| Formula | Symmetry | Case | Functional | Result | measured |
|---|---|---|---|---|---|
| Sr2PdO3 | Immm | +1.2% biaxial strain in the (001) plane | PBE | energy relative to the unstrained cell 2.605 meV/atom; mean in-plane stress, positive in tension 2.374 GPa | - |
| CaZnO2 | P3m1 | -4.5% biaxial strain in the (11-20) plane | MACE-MPA-0 (machine-learned potential) | energy relative to the unstrained cell 13.67 meV/atom; mean in-plane stress, positive in tension -2.563 GPa | - |
| SnPtSe4 | P2/m | -0.5% biaxial strain in the (100) plane | r²SCAN+rVV10 | calculated smallest direct gap 0.945 eV | - |
| Hf2TiS6 | - | 2D form, +0.75% biaxial strain in its plane | PBEsol | electron affinity 5.6 eV | - |
| elemental silver (Ag) | R-3m | - | AM05 | volume 17 Å³/atom | Ag (Fm-3m): volume 16.87 Å³/atom (diffraction) |
| NbW2MoSi8 | Cmmm | -3% biaxial strain in the (100) plane | PBEsol | calculated band gap 0.0 eV | - |
| InGaNSb | Pmc21 | +1% uniaxial strain along [001] | r²SCAN | longest distance from Sb to its first shell of neighbours 2.866 Å; mean transverse strain -0.294 % | - |
| Li3Co2NiO6 | C2/m | +1.6% biaxial strain in the (001) plane | PBEsol | net moment 0.1 μB/atom | - |